First-principles data

| Crystal | Space group | System | Method | Result | experiment |
|---|---|---|---|---|---|
| orthorhombic ClCsI2Sn | Pmmm, orthorhombic | -1.5% strain applied along the [010] axis | GW (G0W0@PBE) | theoretical band gap 2.58 eV | - |
| rhombohedral AsF6Li | R-3, rhombohedral | +0.8% biaxial strain parallel to (0001) | r2SCAN meta-GGA | lattice constant c 12.98 Å; mean distance to the nearest neighbour 1.776 Å; shortest distance from As to its first shell of neighbours 1.743 Å; longest distance from As to its first shell of neighbours 1.743 Å; strain normal to the (0001) plane -0.416 % | unstrained AsF6Li (R-3): a = 5.016, c = 13.028 Å (powder XRD) |
| CrB-type VB | Cmcm | +1.5% biaxial strain in the (001) plane | GGA-PBE | density of states within about 0.2 eV of the Fermi level 0.322 states/eV per atom; mean Fermi velocity 3.774 10⁵ m/s; energy relative to the unstrained cell 7.934 meV/atom; mean in-plane stress, positive in tension 9.107 GPa | - |
| monoclinic Be3Cd3S5Se | Cm, monoclinic | - | GGA-PBEsol | density 4.249 g/cm³; mean distance to the nearest neighbour 2.213 Å; lattice constant a 19.00 Å; lattice constant b 3.764 Å; lattice constant c 6.643 Å; β of the conventional cell 96.69 ° | - |
| orthorhombic Au2Ca3HgSr3Zn | Amm2, orthorhombic | -2.4% biaxial strain parallel to (001) | GGA-PBEsol | lattice constant a 4.241 Å; lattice constant b 11.47 Å; lattice constant c 12.04 Å; density 5.914 g/cm³; mean distance to the nearest neighbour 3.119 Å; shortest distance from Au to its first shell of neighbours 2.936 Å | - |
| In2GaP3 | P3m1 | - | HSE06 hybrid DFT | theoretical smallest direct gap 1.431 eV | - |
| orthorhombic P4Sr3 | Fdd2, orthorhombic | lattice fixed to that of Sr3As4 | GGA-PBEsol | mean distance to the nearest neighbour 2.615 Å; mean distance from the P site to its first shell of neighbours 2.277 Å | - |
| rhombohedral ordered Sn1.5Ge1.5N4 | R3, rhombohedral | - | GGA-PBE | volume 13.5 Å³/atom | - |
| monoclinic AlLi2NiO4 | C2/m, monoclinic | - | GGA-PBE | density of states within about 0.2 eV of the Fermi level 0.245 states/eV per atom; spin polarisation near the Fermi level 99.99 %; largest spin moment on one atom 0.764 μB | - |
| trigonal S2SeZn3 | P3m1, trigonal | +4.5% biaxial strain parallel to (0001) | Stillinger-Weber (force field) | energy relative to the unstrained cell 34.41 meV/atom; mean in-plane stress, positive in tension 5.894 GPa | - |
| LaYAl2O6 | R32 | +2.4% uniaxial strain along [11-20] | PET-MAD-S 1.6+D3(BJ) (machine-learned potential) | volume 10.6 Å³/atom | - |
| vacancy-ordered double perovskite Br6Rb2Sn | - | -2.25% biaxial strain parallel to (001) | r2SCAN meta-GGA | density 4.205 g/cm³; mean distance to the nearest neighbour 2.861 Å; shortest distance from Rb to its first shell of neighbours 3.718 Å; longest distance from Rb to its first shell of neighbours 3.803 Å; strain normal to the (001) plane 2.261 % | - |
| tetragonal Ge2SnTe3 | P4/mmm, tetragonal | at 8 GPa | GGA-PBE | volume 25.8 Å³/atom | - |
| hexagonal Se4SnW | P-6m2, hexagonal | -2.4% biaxial strain parallel to (0001) | rev-vdW-DF2 | lattice constant a 3.424 Å; lattice constant c 13.49 Å; density 7.501 g/cm³; mean distance to the nearest neighbour 2.668 Å; shortest distance from Se to its first shell of neighbours 2.570 Å; longest distance from Se to its first shell of neighbours 2.766 Å | - |
| Heusler MnNi2Sb | - | - | GGA-PBE | density of states within about 0.2 eV of the Fermi level 0.584 states/eV per atom; mean Fermi velocity 4.331 10⁵ m/s; spin polarisation near the Fermi level -11.56 %; largest spin moment on one atom 3.557 μB | - |
| monoclinic GeO7SiY2 | Cm, monoclinic | +1% biaxial strain parallel to (001) | GGA-PBEsol | volume 13.6 Å³/atom | - |